ordered Ga0.75Al0.25As [Pm, monoclinic] (applied [001]–[100] shear of +1.5%) was studied in PET-OMat-S+D3(BJ) (machine-learned potential), where its E(ε) − E(0) equals 0.540 meV/atom and its shear stress component equals 0.496 GPa.

Within GGA-PBEsol, BaNbMnP2 [I-4m2, tetragonal] is found to have a cell volume per atom of 20.1 Å³ per atom.

Within MACE-MPA-0+D3(BJ) (machine-learned potential), Al2SeS [R3m] (at 1.5 GPa) is found to have a cell volume per atom of 22.5 Å³ per atom.

Within RPBE, B2 CuZr is found to have a theoretical band gap of 0.00 eV.

Au3Ag2Cu2Al2 [P3m1] (at 6 GPa) was studied in PET-OMat-S (machine-learned potential), where its cell volume per atom equals 15.2 Å³ per atom.

ordered Ge0.75Si0.25 [R-3m, rhombohedral] (under biaxial strain of +1.5% in the (0001) plane, other dimensions fixed) was studied in Tersoff (force field) (remark: without LO-TO splitting), where its maximum zone-center phonon frequency (no LO-TO splitting) equals 486 cm⁻¹.

Mo3RuCo2Si3 [P3m1, trigonal] was studied in WC, where its electronic density of states near the Fermi level (within about 0.2 eV) equals 0.635 states/eV per atom.

SnSb7 [R3m] (+1% uniaxial strain along [11-20]) was studied in SevenNet-0 (machine-learned potential), where its cell volume per atom equals 32.2 Å³ per atom.

Within GGA-PBEsol, WAs2 [C2/m, monoclinic] (using the NbAs2 cell parameters) is found to have an electronic density of states near the Fermi level (within about 0.2 eV) of 0.446 states/eV per atom.

WAsBr [P-6m2] (at 2 GPa) was studied in rev-vdW-DF2, where its ΔV/V equals -3.302 %.

LiInW2O8 [C2/c, monoclinic] (applied [100]–[010] shear of +3%) was studied in HSE06@PBE, where its theoretical band gap equals 4.89 eV.

Within GGA-PBEsol, TiTaGe2Si2 [F222] (-2.25% uniaxial strain along [100], other dimensions held) is found to have an electronic density of states near the Fermi level (within about 0.2 eV) of 0.272 states/eV per atom, an E(ε) − E(0) of 8.733 meV/atom and a uniaxial stress σ (positive in tension) of -8.369 GPa.

Within GGA-PBE, YNbC2 [R-3m, rhombohedral] is found to have a formation energy of -0.49 eV atom⁻¹.

half-Heusler TaFeSb [F-43m] (-1% biaxial strain in the (001) plane) was studied in GW (G0W0 from PBE), where its theoretical band gap equals 0.54 eV. When unstrained TaFeSb (F-43m) is measured, the band gap is 0.53 eV (room-temperature FTIR reflectance).

MnMoN2 [P-6m2] (+2% biaxial strain in the (11-20) plane, other dimensions held) was studied in HSEsol, where its maximum atom-resolved spin moment equals 3.866 μB.

Within HSE03, HfWO5 [Pmn21] (on the lattice of TiWO5) is found to have a theoretical smallest direct gap of 1.984 eV.

Within HSE06@PBE, a 2D sheet of ordered PbS0.5Se0.5 (strained +2% along both in-plane axes) is found to have a CBM depth below vacuum of 2.93 eV.

A sheet of Hf3S4Se2 was studied in GGA-PBE, where its CBM depth below vacuum equals 5.02 eV.

ZrSn2PtSe8 [C2/m, monoclinic] (applied [001]–[010] shear of +1.5%) was studied in GGA-PBEsol (remark: doubtful: the gap is so narrow that the bands may be crossed or inverted), where its theoretical band gap equals 0.03 eV.

TaNb2N3 [Cmcm, orthorhombic] (ordered, space group Cmcm, 44% unlike pairs) was studied in GGA-PBE, where its calculated density equals 10.55 g/cm³, its avg. NN distance r_NN equals 2.205 Å, its a-axis lattice constant equals 2.976 Å, its b-axis length equals 15.48 Å and its c lattice constant equals 5.584 Å.

Within HSE06@PBE, a 2D sheet of CdI2 is found to have a CBM depth below vacuum of 3.47 eV.

Ba2SrCaTi4O12 [I4/mmm, tetragonal] ((110) in-plane biaxial strain of -1%) was studied in DFT-LDA, where its a-axis lattice constant equals 5.486 Å, its c lattice constant equals 15.36 Å, its calculated density equals 5.648 g/cm³, its avg. NN distance r_NN equals 2.073 Å, its shortest Ti nearest-neighbour distance equals 1.875 Å and its longest Ti–neighbour distance in the first coordination sphere equals 1.964 Å.

ordered CdS0.6Se0.4 [R3m, rhombohedral] (under biaxial strain of +3% in the (0001) plane, other dimensions fixed) was studied in PET-MAD-S 1.6 (machine-learned potential), where its E(ε) − E(0) equals 17.90 meV/atom and its average in-plane stress (tensile positive) equals 3.339 GPa.

Within GGA-PBEsol, β-Ge3N4 [P63/m] is found to have a cell volume per atom of 12.4 Å³ per atom.

AgCu2Sn [Pmm2] was studied in GGA-PBEsol, where its electronic density of states near the Fermi level (within about 0.2 eV) equals 0.277 states/eV per atom.

Within vdW-DF-cx, Hf3N2O3 [Cmcm] is found to have a m_e* of 0.87 m_0.

Within rev-vdW-DF2, a 2D sheet of GeBiGaTe4 is found to have a formation energy of -0.11 eV atom⁻¹.

CdZnSSe [P3m1, trigonal] was studied in MACE-MPA-0 (machine-learned potential), where its C44 equals 15.33 GPa, its Hill-averaged Poisson ratio equals 0.334, its aggregate compressional wave velocity V_P equals 3.866 km s⁻¹, its transverse wave speed c_T in a polycrystalline solid equals 1.929 km s⁻¹ and its elastic-constant Debye temperature T_D equals 220.8 K.

Mn4Hg3Pd [Im-3m, cubic] was studied in DFT-LDA (remark: doubtful: the average over energy may be far from the value at the Fermi level itself, and can even change the other way), where its electronic density of states near the Fermi level (within about 0.4 eV) equals 0.700 states/eV per atom.

Within SCAN, PbGe5C2 [P3m1] is found to have a theoretical band gap of 0.00 eV.

PdPtTe2 [Pmmm, orthorhombic] was studied in GGA-PBE, where its electronic density of states near the Fermi level (within about 0.2 eV) equals 0.182 states/eV per atom and its average electron speed at the Fermi level equals 5.265 10⁵ m/s.

Within GGA-PBE, Mg3NiBi [P42/mnm] is found to have a cell volume per atom of 21.5 Å³ per atom.